Calculations on Pd5Te6 (space group C2/m) with DFT-r2SCAN yield a calculated density of 8.23 g/cm3, a decomposition energy (negative if stable) of 76 meV atom⁻¹, a cohesive energy of 3.39 eV per atom and an electronic DOS g(EF) of 0.62 per eV per atom.
With r²SCAN0, we obtain for rhombohedral LaAlO3 a volume per atom of 11 Å^3/atom. In experiments on LaAlO3 (R-3c), the volume is 10.85 Å³/atom (diffraction).
Calculations on Y3O4Br (space group Cmcm) with DFT-HSE06 yield a theoretical energy band gap of 5.8 eV.
Calculations on Ba3La4O9 (space group R3) with r²SCAN, of the electrons alone, at long wavelengths yield an optical anisotropy Δn of 0.013 and a refractive index (RI) of 1.991.
Calculations on InAlN2 (space group P3m1) with DFT-r2SCAN yield a κ_lat along the a axis at 300 K from the phonon Boltzmann equation in r2SCAN of 98.77 W/mK, a phonon thermal conductivity along b at 300 K from r²SCAN Boltzmann transport calculations of 98.77 W/mK, a κph ∥ c (300 K, BTE, r2SCAN) of 68.02 W/mK, a thermal-conductivity-weighted median phonon mean free path at 300 K from r2SCAN BTE calculations of 233.4 nm, a lattice contribution to the thermal conductivity at 300 K (directional average, single isotope per element, r2SCAN + BTE) of 89.37 W/mK and a Γ_4ph/Γ_total of heat-carrying phonons at 300 K (r2SCAN, BTE) of 5.0 %.
Calculations on a (010) slab of ZnBe2Se3 (space group Cmc2_1) with r²SCAN+rVV10 yield a γ_surf of 0.6 J/m2.
Calculations on KGdS2 (space group R-3m) with r²SCAN+rVV10 yield a largest site-resolved magnetic moment of 6.97 Bohr magnetons, a magnetization of 0.00 T and a magnetic energy difference ΔE = E_other − EFM (lowest-energy other order) of -2 meV per magnetic atom.
Calculations on Nd3Ni2Sn7 (space group Cmmm) with DFT-r2SCAN yield a calculated density of 7.96 g/cm3, a decomposition energy (negative if stable) of 21 meV atom⁻¹ and an electronic DOS g(EF) of 0.29 per eV per atom.
With Meep, on r²SCAN, we obtain for Y2Fe2Si2C (space group C2/m) a wire-grid polarizer extinction ratio at 248 nm of 31.5 dB and a transmission of the wire grid at 248 nm of 44 %.
Calculations on Ce2ThS3 (space group P-3m1) with DFT-r2SCAN yield a largest site-resolved magnetic moment of 0.97 Bohr magnetons, a magnetization of 0.00 T, a magnitude of the spin polarization at the Fermi level of 0.00 % and a magnetic energy difference ΔE = E_other − EFM (lowest-energy other order) of -8 meV per magnetic atom.
Calculations on MgRh6P4 (space group P-6m2) with DFT-r2SCAN yield a bulk modulus B0 of 222 GPa.
Calculations on CaAsP2 (space group P-1) with DFT-HSE06 yield a ΔEf of -0.6 eV per atom.
With derived from AMSET without the carriers' screening of phonons (r²SCAN's bands fitted to HSE06's, with spin-orbit coupling), and from the phonons' Boltzmann equation (r²SCAN), we obtain for Ca3CdO4 (space group Pmmn) a dimensionless figure of merit at 900 K, optimized over hole concentration, with the phonon thermal conductivity scaled from 300 K of 0.117.
Calculations on a (120) slab of orthorhombic DyAlO3 with DFT-r2SCAN yield a γ_surf of 1.9 J/m2.
Calculations on Ho2RuIr3 (space group P6_3/mmc) with DFT-r2SCAN yield a ΔEf of -0.8 eV per atom.
Calculations on Ta7Mo5 (space group P4/mmm) with DFT-r2SCAN yield a r2SCAN electron-phonon resistivity at 300 K in the lowest-resistivity direction of 9.50 μΩ cm, a resistivity anisotropy ρ_max/ρ_min (r2SCAN) of 1.69, a Ziman resistivity ρe-ph at T = 77 K (r²SCAN) of 1.63 μΩ cm, a phonon-limited temperature coefficient of resistivity α (r2SCAN, 300 K) of 0.364 % per K, a r2SCAN Drude scattering time τ at 300 K of 9.5 fs and an unscreened plasma frequency ωp from the r²SCAN functional of 6.84 eV.